Simulation summary

[r2SCAN+rVV10] AgCsTe3Zr (space group Cmcm): formation energy = -0.9 eV atom⁻¹
[r2SCAN meta-GGA] Ti2TaC2 (space group C2/m): mean atomic volume = 12 Å³/atom
[RPBE] Rh3Te2 (space group Cmcm), (110) surface: adsorption energy of atomic oxygen at the GGA-RPBE level = 1.402 eV, ΔE_OOH* (RPBE) = 3.88 eV, RPBE adsorption energy of O relative to that of OOH = -2.48 eV
[r2SCAN meta-GGA] Mn2Ir (space group Cmmm), (010) surface: electron work function = 4.5 eV
[r2SCAN+U] FeSnF6 (space group P-1): max. atomic moment = 3.49 Bohr magnetons, saturation magnetization = 0.00 T, energy change from FM to the most stable non-FM ordering = -2 meV per magnetic atom
[HSE06 hybrid DFT] La24MnO48Ti7 (space group Cm) (remark: the magnetic order is undecided): net spin moment = 0.0 μB/atom
[r2SCAN meta-GGA] O2RbSc (space group P6_3/mmc), (10-10) facet: surface energy σ = 0.7 J/m²
[r2SCAN+rVV10] C6F2N10O10 (space group P2_1/c), (10-2) facet: surface energy σ = 0.1 J/m²
[r2SCAN meta-GGA] CoLaSb2 (space group P4/nmm), (101) facet: surface energy σ = 0.8 J/m²
[r2SCAN meta-GGA] AlGeNi6 (space group P4/mmm): max. atomic moment = 0.33 Bohr magnetons, saturation magnetization = 0.17 T, spin polarization ratio at the Fermi energy (absolute value) = 73 %, energy change from FM to the most stable non-FM ordering = 12 meV per magnetic atom
[r2SCAN meta-GGA] BaO12Sr3Ti4 (space group Pmm2), (021) facet: surface energy σ = 1.2 J/m²
[r2SCAN meta-GGA] Al9La5 (space group R-3m): bulk elastic modulus = 65 GPa
[r2SCAN meta-GGA] α-Ga2O3 (space group R-3c): calculated minimum direct band gap = 3.72 eV; vs measured: smallest direct gap = 5.32 eV (corundum)
[RPA, on RPBE's structures] AsCdSbSn (space group Cc), (010) facet, sites: 1: ΔE_ads of CH3 at the RPA level = 0.51 eV
[r2SCAN meta-GGA] Ca26F54Mn (space group Fm-3m) (remark: the magnetic order is undecided): net spin moment = 0.1 μB/atom
[the Bethe-Salpeter equation (on r2SCAN's bands, from G0W0's gap)] hexagonal ILi, gap: G0W0: calculated E_opt (lowest bright exciton, QP gap from G0W0) = 6.12 eV
[RPBE] La3Sn (space group Pm-3m), compare: elements: volume calculated with the RPBE functional = 33.32 Å³/atom, energy of formation E_f at the RPBE level = -0.456 eV atom⁻¹, highest RPBE on-site magnetic moment = 0.00 Bohr magnetons; vs measured: volume = 33.65 Å³/atom (diffraction)
[r2SCAN meta-GGA] Au3Pd4Zn (space group I4/mmm), (114) facet (remark: on (114), next to Pd): dissociation barrier of adsorbed H2S (r2SCAN) = 0.17 eV, r2SCAN energy of H2S fragments coadsorbed on neighboring sites = -1.35 eV
[HSE06+D3] NbO56Se7Te16 (space group Cm): calculated bandgap = 0.0 eV
[r2SCAN with spin-orbit coupling] Pb6SiO8 (space group F-43m): valence-band-edge spin splitting calculated with r²SCAN = 9 meV, VBM k-linear spin-splitting strength (r2SCAN+SOC) = 0.13 eV Å, Rashba-like share of the spin pattern at the top of the valence band (r2SCAN meta-GGA) = 0.00 %, fraction of the valence-band-edge spin texture along a single axis (r2SCAN) = 50 %, overall single-axis fraction of the VBM spin texture (r2SCAN) = 33 %
[r2SCAN+rVV10] CNNaO (space group R3m), (11-20) facet: surface energy σ = 0.3 J/m²
[r2SCAN meta-GGA] CuSn2Y (space group Cmcm): formation energy = -0.4 eV atom⁻¹
[r2SCAN meta-GGA] ordered Ga0.5Al0.5Te (space group P-6m2): density = 4.52 g cm⁻³, energy above the lowest-energy combination of other phases = 16 meV atom⁻¹, cohesive energy = 3.20 eV atom⁻¹
[RPBE] Ge2Ni2Tm (space group I4/mmm), (001) facet (remark: on the Tm side of (001), with the saddle 0.78 eV below the gas): Ea(CO2(g) dissociative adsorption, RPBE) = 0.00 eV